{"compound": "Ga4As3Sb", "space_group": "P3m1", "method": "SG4", "ΔHf [eV atom⁻¹]": -0.2}
{"compound": "trigonal Mg2SnO4", "space_group": "No. 164", "method": "SevenNet-l3i5 (machine-learned potential)", "volume per atom [Å3/atom]": 12}
{"compound": "trigonal TiHf2O6", "space_group": "No. 162", "method": "GGA-PBEsol", "volume per atom [Å3/atom]": 11}
{"compound": "rhombohedral SnS2", "space_group": "No. 166", "system": "+4.5% strain along [1-100], no Poisson relaxation", "measured": "unstrained SnS2 (P-3m1): highest zone-centre phonon 339 cm⁻¹ (single crystal, room-temperature far-infrared reflectivity)", "method": "HSE06+D3(BJ)", "remark": "without LO-TO splitting", "ω_max(Γ) [1/cm]": 361}